Task: estimate the Stillinger-Weber (force field) result for ordered Cd₀.₂₅Zn₀.₇₅S in No. 156 ((0001) in-plane biaxial strain of -1%).
Answer: volume 20.7 Å³/atom

Q: What does PBEsol give for WFeBa₂O₆ double perovskite in No. 225 ((001) in-plane biaxial strain of +1%)?
A: The net moment is 0.40 μB/atom.

Task: estimate the PBE result for HfTi4N5 in R-3m (+1.5% uniaxial strain along [11-20]).
Answer: density of states within about 0.2 eV of the Fermi level 0.418 states/eV per atom, energy relative to the unstrained cell 2.814 meV/atom and uniaxial stress, positive in tension 6.038 GPa

Q: What does PBE+D3 give for KNaH2O2 in Pm (remark: doubtful)?
A: The hole mass (harmonic mean over directions) is 1.637 m_e.

Task: estimate the PET-OMAD-S (machine-learned potential) result for ReMoS₂Te₂ in No. 44 ((001) in-plane biaxial strain of -1.2%).
Answer: energy relative to the unstrained cell 1.986 meV/atom and mean in-plane stress, positive in tension -1.286 GPa

Task: estimate the PET-MAD-S 1.6 (machine-learned potential) result for Mg₆SeTe₅ in No. 65.
Answer: volume 25.4 Å³/atom

Task: estimate the LDA result for B2 indium(II) telluride.
Answer: calculated band gap 0.00 eV
When InTe (tetragonal TlSe-type, I4/mcm) is measured, the band gap is 0.4 eV (77 K, scanning tunnelling spectroscopy).

Task: estimate the LDA result for CuCo2AuSn2 in P-3m1 (remark: doubtful: it includes the strain energy of another functional's geometry).
Answer: energy of formation 0.06 eV/atom

Q: What does PBE give for HgPbS₂ in No. 166?
A: The lowest optical phonon at the zone centre (negative if imaginary) is 26.69 cm⁻¹.

Q: What does SevenNet-0 (machine-learned potential) give for In₅N₂Sb₃ in No. 119 (remark: doubtful: it relaxed to a cell whose proportions differ from the given one's by over 8%)?
A: The bulk modulus is 55 GPa.

Q: What does PBEsol give for Zr₃SrBa₂O₉ in No. 65?
A: The energy of formation is -3.37 eV/atom.

Task: estimate the MACE-MPA-0 (machine-learned potential) result for ZrNbSi2 in Pm.
Answer: shear modulus (Hill average) 97.77 GPa, Young's modulus (Hill average) 246.0 GPa, Poisson's ratio (Hill average) 0.258, longitudinal speed of sound in a polycrystal 7.035 km/s, transverse speed of sound in a polycrystal 4.017 km/s and elastic Debye temperature 522.4 K